Simulation summary

r²SCAN+rVV10 predicts that the etch step (*O)2Si(OH)2 + HF(g) + NH3(g) → (*O)2SiF(OH) + H2O(g) + NH3(g) (HF replacing OH, with NH3 as the proton's relay) on amorphous SiO₂ surface with an OH density of 4.1 nm⁻² (one Si at the site coordinated before the step to O at 1.60, 1.63, 1.64 and 1.64 Å, 1.45 nm² simulation cell) (remark: this method missed its lab check on barriers; one patch of a glass that a learned potential made; one site of one small amorphous model; the surface is metastable, as it has a lower form) has an intrinsic barrier from the adsorbed state of 0.69 eV, a transition-state energy relative to the separated reactants of -1.14 eV, an Ea,rev (from an intermediate) of 0.13 eV and an effective barrier including desorption, defined as the largest rise from any state to a later state of 1.58 eV.
transition-state theory with Eckart tunneling on PBE0-D3(BJ)//ωB97X-D3(BJ) predicts that the gas-phase abstraction Ru(acac)2(CO)2 + OH → Ru(CH3C(O)CHC(CH2)O)(acac)(CO)2 + H2O (acac: acetylacetonate) (remark: not checked against measurements; overstated, as the saddle lies below the reactants) has a log10 of the high-pressure-limit rate constant (cm³ molecule⁻¹ s⁻¹) at 100 °C of -10.9, a log10 of the high-pressure-limit rate constant (cm³ molecule⁻¹ s⁻¹) at 200 °C of -11.5, a log10 of the high-pressure-limit rate constant (cm³ molecule⁻¹ s⁻¹) at 300 °C of -11.8 and a log10 of the high-pressure-limit rate constant (cm³ molecule⁻¹ s⁻¹) at 400 °C of -11.9.
r²SCAN predicts that a F_O center in α-BeO (spin state with total moment 1 μB for defect charge -2 and 0 μB for defect charge -3, metastable form of the defect at charge -3) (remark: one charge is never the lowest (negative U)) has an offset ΔQ of the potential energy curve minima for charge states -2 and -3 of 2.85 amu^½ Å and a maximum displacement of any atom between the q = -2 and q = -3 geometries of 0.47 Å.
GGA-PBEsol gives Mg and Zr co-doped wurtzite GaN (16.7% and 16.7% of cation sites, respectively) ((0001) thin film, 0% epitaxial strain, one Ga₃₂Mg₈Zr₈N₄₈ SQS supercell, lowest unconstrained path found for ferroelectric switching of 48 f.u.) (remark: not checked against measurements) a polarization reversal barrier of 85.3 meV per formula unit.
r²SCAN+rVV10 predicts that the band of the symmetric Ru-C stretch of CH bonded to two C and Ru (mixed with the symmetric W-Ru stretch of Ru bonded to five C and four W; one mode per cell) at the reacting site after the step RuCp2 → Ru(C5H5)* + C5H5* on bare tungsten (110) substrate (cell area 1.1 nm²) (remark: the product may have lower forms) has a bond length averaged over the stretching bonds of 2.319 Å, an axial component of the bond's Cartesian interatomic force constant of 3.2 eV/Å² and a proportion of the band due to the named motion of 64 %.
LAK on r²SCAN geometries gives an In atom (bonded to 5 O; 3.43 Å from the defect) at an O vacancy holding two H (charge 0; as two H on metals; the missing O was bonded to 2 Ga and 1 Zn; nearest metals Ga at 1.6 Å, Ga at 2.1 Å, Zn at 2.1 Å, Ga at 3.2 Å and In at 3.5 Å) in amorphous In-Ga-Zn oxide (In:Ga:Zn = 10:1:1) (remark: such values missed their lab check, which had only other elements; a learned potential made the glass; includes a lasting rearrangement of the glass) a ¹¹⁵In quadrupolar coupling constant C_Q of 315 MHz.
DD-PBE0 on HSE06 geometries gives the Nb_Hf–Zr_Hf complex in monoclinic HfO₂ (charge -1, spin 1, about C1 symmetry, nucleus: Nb with 7 O at 2.11 to 2.28 Å, part of the defect and with the most spin) a spin density integrated over the atom's Voronoi cell of 1.475 electrons.
detailed balance with unit sticking on optB88-vdW//rev-vdW-DF2 gives AlH₃(N(CH₃)₃) on RuAl(110) terminated by both Al and Ru (remark: the same calculation in rev-vdW-DF2 missed its lab check on binding energies) a log₁₀ of the desorption rate coefficient in s⁻¹ at 200 °C of -20.4, a log₁₀ of the desorption rate coefficient in s⁻¹ at 300 °C of -13.9 and a log₁₀ of the desorption rate coefficient in s⁻¹ at 400 °C of -9.4.
r²SCAN+rVV10 gives w-ZnO with 12.5% Sc and 6.25% compensating vacancies on the cation sublattice (stress-free, Zn₃₉Sc₆O₄₈ SQS supercell, one configuration) (remark: not checked against measurements) a stiffened longitudinal acoustic velocity along c of 5.70 km s⁻¹.
RPBE at r²SCAN's lattice predicts that the Al_La–N_O complex in hexagonal La₂O₃ (net charge +4, oxygen site of coordination number 4, defect symmetry C1) has an average distance between the defect N atom and 2 neighboring O atoms of 1.365 Å and an average distance between the defect Al atom and 3 neighboring O atoms of 1.777 Å.
RPBE predicts that C14 YOs2 in P63/mmc (remark: the lattice has imaginary phonons at 295 K in one or more functionals) has a cell parameter a of 5.3419 Å and a lattice parameter c of 8.929 Å. When it is measured, a = 5.307, c = 8.79 Å (hexagonal Laves C14, MgZn2-type, 300 K, powder XRD).
ωB97M-V/SMD//B3LYP-D4 predicts that the transition state in the aqueous cleavage of the Mo-O bond of MoO2(OH)-OMoO2OH (a cluster model of MoO3) by acid hydrolysis with H3O⁺ (3 further explicit waters, etchant at 1 mol/L, hydrolysis; at this point: Mo-O breaks) has an IAO charge q(O) of the leaving atom of -0.56 e.
RPBE//rev-vdW-DF2 predicts that MoO₂I* dissociation to MoOI* + O* at the (111) surface of molybdenum (remark: this method puts whole depositions too far uphill; a pose with a barely broken bond is lower) has a reaction energy for separately adsorbed reactants and products of 0.15 eV.
DD-RSH-CAM gives a Cr_Al center in Al₇BN₈ in Cm, monoclinic (atomically ordered alloy, substitution at the 4b Wyckoff site, 4 neighbouring N atoms, average site–N distance 1.90 Å) (remark: this method missed its lab check on levels) an emission linewidth at 300 K for electron capture by the +1 charge state of 0.85 eV.
HSE predicts that the B_Si–P_Si complex in zircon-type HfSiO₄ (Q = +1, S = 1/2, point group ~Cs) has a summed spin population Σρ(B) of -0.01 electrons, a summed spin population Σρ(Hf) of -0.02 electrons, a summed spin population Σρ(O) of 1.03 electrons, a summed spin population Σρ(P) of 0.00 electrons and a summed spin population Σρ(Si) of 0.00 electrons.
r²SCAN predicts that an O atom (bonded to 3 Ga; 2.81 Å from the defect) at an O vacancy holding one H (charge -1; as H on metal; the missing O was bonded to 4 Ga; nearest metals Ga at 1.4 Å, Ga at 1.8 Å, Ga at 2.3 Å, Ga at 2.5 Å and Ga at 3.3 Å) in amorphous indium-gallium oxide (1:5 In:Ga) (remark: not checked against measurements; a learned potential made the glass; it may ionize in a larger cell; metals trap two of the electrons, and in HSE06 such forms are almost never as stable as charge +1; without the cell's charged background, about 0.2 eV higher per unit of positive charge; with the core hole its sign may differ) has an O 1s binding energy shift without final-state effects, relative to the O average in the defect-free film of -0.66 eV and a defect-induced initial-state shift in the O 1s binding energy of the same atom of -0.18 eV.